Calculated properties

Task: estimate the PBEsol result for Mg<sub>2</sub>LaCo<sub>9</sub> (R-3m).
Answer: computed E<sub>g</sub> 0.0 eV

Q: What does HSE06 give for a 2D form of MoSnSe<sub>4</sub> (fixed VSnSe<sub>4</sub> cell)?
A: The computed E<sub>g</sub> is 0.0 eV.

Q: What does PBE give for ordered MgSe<sub>0.25</sub>Te<sub>0.75</sub> (P-4m2)?
A: The V/N is 32 Å³ per atom.

Q: What does LDA give for V<sub>3</sub>CN<sub>2</sub> (R32)?
A: The near-Fermi-level density of states (DOS, window half-width ≈ 0.2 eV) is 0.626 states/eV per atom.

Task: estimate the PBE+D3(BJ) result for sphalerite (ZnS) (remark: without LO-TO splitting).
Answer: highest-frequency Γ mode without LO–TO splitting 282 1/cm
In the lab, ZnS (F-43m) shows a highest zone-centre phonon of 277.5 cm⁻¹ (16 K, Raman scattering).

Task: estimate the LDA result for calcite CaCO<sub>3</sub>.
Answer: average electron effective mass 1.79 m_0

Q: What does PBE give for Ga<sub>5</sub>AlN<sub>6</sub> (P31m) ((0001)-plane biaxial strain: +1.5%, cell clamped out of plane)?
A: The elastic strain energy is 7.045 meV per atom and the mean in-plane stress σ<sub>∥</sub> (positive = tensile) is 6.242 GPa.

Q: What does LDA give for VCl2 (C2/m) (-3% biaxial strain in the (001) plane, other dimensions held)?
A: The magnetic moment is 0.0 Bohr magnetons per atom.

Task: estimate the PBEsol result for SnC (P6<sub>3</sub>mc) (at 16 gigapascals).
Answer: ΔV/V -9.056 %

Q: What does r2SCAN give for a sheet of NbMoS4?
A: The near-Fermi-level density of states (DOS, window half-width ≈ 0.2 eV) is 0.439 states/eV per atom.

Q: What does PBEsol give for VMn<sub>5</sub>Co<sub>4</sub> (P4/mmm) (remark: doubtful)?
A: The D<sub>calc</sub> is 8.345 g/cm³, the average nearest-neighbour interatomic distance is 2.434 angstrom, the lattice constant a is 2.831 angstrom, the length of lattice vector c is 13.94 angstrom and the Mn-site bond distance averaged over the first neighbor shell is 2.527 angstrom.

Task: estimate the SevenNet-l3i5 (machine-learned potential) result for Ga<sub>3</sub>PAs<sub>2</sub> (Cm) (+1.2% uniaxial deformation along [001]).
Answer: V/N 23 Å³ per atom

Q: What does GFN1-xTB (tight binding) give for Ge-IV?
A: The V/N is 23 Å³ per atom.
Experimentally, Ge (Fd-3m) has a volume of 22.63 Å³/atom (diffraction).

Task: estimate the PBEsol result for Ni<sub>3</sub>Se<sub>2</sub> (R32) (fixed Ni<sub>3</sub>S<sub>2</sub> cell).
Answer: average nearest-neighbour interatomic distance 2.220 angstrom and average of the 6 shortest interatomic distances from the Se site 2.274 angstrom

Q: What does r2SCAN+rVV10 give for ordered PbS<sub>0.5</sub>Se<sub>0.5</sub> (Amm2)?
A: The direction-averaged hole mass m<sub>h</sub> (harmonic mean) is 0.239 m_0.

Q: What does HSE06@PBE give for PbSiN<sub>2</sub> (P3m1) ((0001)-plane biaxial strain: +0.5%)?
A: The computed lowest direct bandgap is 1.938 eV.

Q: What does PBE give for Sr<sub>5</sub>Cr<sub>2</sub>C<sub>6</sub> (R-3m)?
A: The lattice constant a is 5.744 angstrom and the length of lattice vector c is 27.75 angstrom.

Task: estimate the PET-OMat-S (machine-learned potential) result for ordered In<sub>0.375</sub>Ga<sub>0.5</sub>Al<sub>0.125</sub>N (Pm).
Answer: Hill shear modulus 82.53 GPa and VRH Young's modulus 208.5 GPa

Task: estimate the r2SCAN result for GaAlO<sub>3</sub> (Cm) ((001)-plane biaxial strain: +2%).
Answer: computed E<sub>g</sub> 3.7 eV
In experiments on GaAlO3 (alloy, R-3c), the band gap is 6.45 eV (film, XPS energy-loss onset).

Q: What does r2SCAN+rVV10 give for ordered PtPdGe<sub>0.5</sub>Si<sub>0.5</sub> (Cm)?
A: The V/N is 16 Å³ per atom.

Q: What does r2SCAN give for BiOCl (Pnma)?
A: The computed lowest direct bandgap is 3.721 eV.
When BiOCl (P4/nmm) is measured, the smallest direct gap is 3.5 eV (298 K, optical absorption).

Q: What does LDA give for B<sub>2</sub>Al<sub>2</sub>P<sub>3</sub>As (Amm2)?
A: The direction-averaged hole mass m<sub>h</sub> (harmonic mean) is 0.294 m_0.

Q: What does PET-OMat-S (machine-learned potential) give for Zr<sub>2</sub>P<sub>3</sub>I<sub>3</sub> (Pm) (remark: doubtful: it includes the strain energy of another functional's geometry)?
A: The ΔE<sub>f</sub> is -0.5 eV per atom.

Q: What does PBE give for Sn3Si5 (P-43m) (remark: without LO-TO splitting)?
A: The highest-frequency Γ mode without LO–TO splitting is 411 1/cm.

Q: What does PBE give for TaNbRu<sub>5</sub>Co (Immm)?
A: The θ<sub>D</sub>^el is 437.8 K.

Task: estimate the r2SCAN result for NiZnGa<sub>2</sub> (P-3m1) (at 4 gigapascals).
Answer: density of states at the Fermi energy 0.455 states/eV per atom and Fermi-surface average of v<sub>F</sub> 8.682 10⁵ m/s

Task: estimate the LDA result for Mo<sub>3</sub>VS<sub>8</sub> (P-6m2).
Answer: magnetic moment 0.0 Bohr magnetons per atom

Q: What does PBEsol give for FeCo<sub>2</sub>Pt (Cm) (remark: doubtful: it includes the strain energy of another functional's geometry)?
A: The ΔE<sub>f</sub> is 0.0 eV per atom.

Q: What does GW (G₀W₀@PBE) give for ordered Sc<sub>0.5</sub>Al<sub>0.5</sub>N (P4/mmm) ((100)-plane biaxial strain: -1.5%)?
A: The computed E<sub>g</sub> is 1.6 eV.

Task: estimate the PBEsol result for In<sub>5</sub>GaAs<sub>2</sub>P<sub>4</sub> (P1).
Answer: lattice constant a 6.801 angstrom, lattice constant b 7.174 angstrom, length of lattice vector c 7.174 angstrom, D<sub>calc</sub> 5.022 g/cm³, average nearest-neighbour interatomic distance 2.483 angstrom and shortest P–X distance (X in the first shell) 2.373 angstrom

Q: What does LAK give for CrTiCN (P4/mmm)?
A: The near-Fermi-level density of states (DOS, window half-width ≈ 0.2 eV) is 0.335 states/eV per atom, the Fermi-surface average of v<sub>F</sub> is 4.742 10⁵ m/s, the spin polarisation near the Fermi level is 41.33 % and the largest on-site spin moment is 2.441 μ_B.

Q: What does PBEsol give for Ce<sub>3</sub>InO (Pm-3m)?
A: The B<sub>0</sub> is 83 GPa.